Simulation summary

Crystal	Space group	measured	Method	Cell volume per atom [Å3/atom]
Zr3Ni4Bi4	P-43m	-	r2SCAN meta-GGA	21.5
AgCuPdO2	P2	-	r2SCAN meta-GGA	13.3
Ga2TeF4	Pmma	-	r2SCAN+rVV10	16.8
LiMoO2	I4_1/amd	-	r2SCAN+U	9.9
Ba2GaO3	P1	-	r2SCAN meta-GGA	20.0
RuWO4	P-421m	-	r2SCAN meta-GGA	10.8
FePb2Sb	C2/m	-	r2SCAN+rVV10	25.3
PaFe4Ni8	I4/mmm	-	r2SCAN meta-GGA	12.1
GeSe	Pmn21	GeSe (Pnma): volume = 22.91 Å³/atom (diffraction)	optB86b-vdW	23.4
PtGeO3	P-1	-	r2SCAN meta-GGA	10.5
HfNbFe3Ru	R3m	-	DFT (PBEsol)	13.7
Na15CaIn4O9F11	R3m	-	r2SCAN meta-GGA	12.3
Fe2GeO5	C2/c	-	r2SCAN meta-GGA	10.0
Ge3N4	P2_1/m	-	r2SCAN meta-GGA	13.2
RbTlGe2Te3	P213	-	r2SCAN+rVV10	34.7
Sc2SbS5	P-3m1	-	r2SCAN+rVV10	22.1
SrCuS2O6	P-1	-	r2SCAN meta-GGA	13.9
YPd4Ga3	R3	-	r2SCAN meta-GGA	16.4
TlCd5O(OH)6F5	Pm	-	r2SCAN+rVV10	11.3
LaGa3O3	P1	-	r2SCAN meta-GGA	17.0
NaBiO2	Fdd2	NaBiO2 (C2/c): volume = 15.60 Å³/atom (diffraction)	r2SCAN+rVV10	15.0
Si6B7P7H36	R3m	-	r2SCAN meta-GGA	16.0
CsBeVS3	P21/m	-	r2SCAN meta-GGA	22.6
CaSiO3	R-3	CaSiO3 (P-1): volume = 13.26 Å³/atom (diffraction)	r2SCAN meta-GGA	13.3